Computed values

r2SCAN+rVV10 gives WAgP$_{2}$Se$_{6}$ (#5) a cell volume per atom of 24.0 Å³/atom.
As measured, Na3PS4 (P-421c) at ambient pressure has a band gap of 4.05 eV (powder, UV-vis diffuse reflectance). HSE06@PBE predicts that Na$_{3}$PS$_{4}$ (#114) (under 1.5 GPa) has a calculated band-gap energy of 3.14 eV.
LAK gives Ru$_{3}$TiO$_{8}$ (#71) ((001) biaxial strain, ε$_{∥}$ = +1.6%, ε$_{⊥}$ = 0) an average DOS within approximately ±0.4 eV of the Fermi level of 0.639 states/eV per atom.
GGA-PBE predicts that Sn2Al (I4/mmm) (-4.5% uniaxial strain along [110]) has an a of 3.408 Å, a unit-cell parameter c of 12.69 Å, a density ρ of 5.987 g/cm^3, an average nearest-neighbor distance of 2.980 Å, a shortest center-to-vertex distance in the Sn coordination polyhedron of 2.980 Å and a first-shell Sn bond distance (max.) of 3.160 Å.
optB86b-vdW gives In$_{3}$AlSb$_{2}$P$_{2}$ (#35) (under 3 GPa) a calculated band-gap energy of 0.22 eV.
SevenNet-0 (machine-learned potential) gives Al$_{6}$Pt$_{3}$Co (#156) (under biaxial strain of +1.6% in the (0001) plane) a cell volume per atom of 16.0 Å³/atom.
GGA-PBEsol predicts that Cu$_{3}$NbTi (#107) ((001) biaxial strain, ε$_{∥}$ = +1.5%, ε$_{⊥}$ = 0) has an average nearest-neighbor distance of 2.581 Å, a shortest center-to-vertex distance in the Cu coordination polyhedron of 2.526 Å and a first-shell Cu bond distance (max.) of 3.220 Å.
GGA-PBEsol predicts that HgCdOSe (P3m1) has a density ρ of 7.696 g/cm^3, an average nearest-neighbor distance of 2.341 Å, an a of 3.901 Å, a unit-cell parameter c of 6.680 Å and a Cd-site bond length averaged over the 3 nearest neighbours of 2.303 Å.
revTPSS gives Mg2AlTaO6 (P4/mmm) a formation enthalpy of -2.51 eV/atom.
HSE gives Be2PI (P3m1) a calculated band-gap energy of 2.32 eV.
Experimentally, BaSe (Fm-3m) has a bulk modulus of 41.5 GPa. MACE-MPA-0+D3(BJ) (machine-learned potential) gives rock-salt BaSe (Fm-3m) an incompressibility of 44 GPa.
GGA-PBEsol gives thortveitite-type Ca$_{2}$As$_{2}$O$_{7}$ (#12) a m$_{e}$* of 0.52 m0.